monoclinic Mg$_{2}$Si$_{5}$N$_{8}$(111) surface in Cc, #9 / r²SCAN (remark: may be polar) / surface energy γ: 2.30 J/m²
orthorhombic CaSO$_{4}$ in Pnma, #62 / r²SCAN / ρ$_{calc}$: 2.70 g cm⁻³ / signed distance to the hull of all other phases (positive above): 43 meV/atom / E$_{coh}$: 5.08 eV per atom; vs measured: CaSO4 (Cmcm): density 2.96 g/cm³ (anhydrous), cohesive energy 2887.8 kJ/mol (298 K, enthalpy of atomisation at 298.15 K)
monoclinic BaSc$_{2}$O$_{4}$ in C2/c, #15 / r²SCAN / ρ$_{calc}$: 4.94 g cm⁻³ / signed distance to the hull of all other phases (positive above): -1 meV/atom / E$_{coh}$: 6.67 eV per atom
orthorhombic SiNF in Pmn2$_{1}$, #31 / derived from diffusion Monte Carlo on cohesion (with LDA's fixed nodes) and from the RPA on formation and cohesion (on r²SCAN's orbitals) / RPA underestimation of the cohesive energy: 0.25 eV per atom
trigonal Ir$_{3}$Zn$_{2}$Si(10$\bar{1}$2) surface in P$\bar{3}$m1, #164 / r²SCAN / workfunction: 5.13 eV
C15b LaMgNi$_{4}$ / BEEF-vdW / net magnetization: 0.00 μB per atom
NaLi2Bi in Fm-3m / HSE / calculated minimum direct band gap: 1.07 eV / calculated fundamental gap including spin–orbit effects: 0.20 eV
tetragonal Sc$_{5}$MgCo$_{4}$ in P4/mmm, #123 / r²SCAN with spin-orbit coupling in second variation / r2SCAN orbital moment on the atom with the largest magnetic moment: 0.042 Bohr magnetons
tetragonal Hf$_{2}$Zr$_{2}$O in P4/mmm, #123 / r²SCAN / shear modulus μ: 77 GPa / Young's modulus (Y): 195 GPa
trigonal LaAlSi$_{2}$ in P$\bar{3}$m1, #164 / derived from the RPA on the volume (on r²SCAN's orbitals) / density calculated in the random-phase approximation: 4.28 g cm⁻³
La16Al13 in P-62m / r²SCAN / ρ$_{calc}$: 5.21 g cm⁻³ / signed distance to the hull of all other phases (positive above): 5 meV/atom / E$_{coh}$: 4.20 eV per atom / DOS at E$_{F}$: 0.71 per eV per atom
YInO3 in P63cm / G₀W₀@r²SCAN (with r²SCAN's spin-orbit coupling added) / calculated minimum direct band gap (G0W0+SOC): 4.32 eV / calculated difference between the direct and fundamental band gaps (G0W0+SOC): 0.31 eV
HfNiSn half-Heusler(111) surface, spin polarisation off / r²SCAN+rVV10 / surface energy γ: 2.20 J/m²
orthorhombic SrMg$_{5}$Sn$_{2}$(121) surface in Immm, #71 / r²SCAN / workfunction: 3.73 eV
KSbO3 in R-3 / r²SCAN+rVV10 / atomic volume: 15.2 Å³/atom; vs measured: volume 15.11 Å³/atom (diffraction)
monoclinic YSb$_{3}$S$_{6}$(001) surface in P2$_{1}$/m, #11 / r²SCAN+rVV10 / surface energy γ: 0.27 J/m²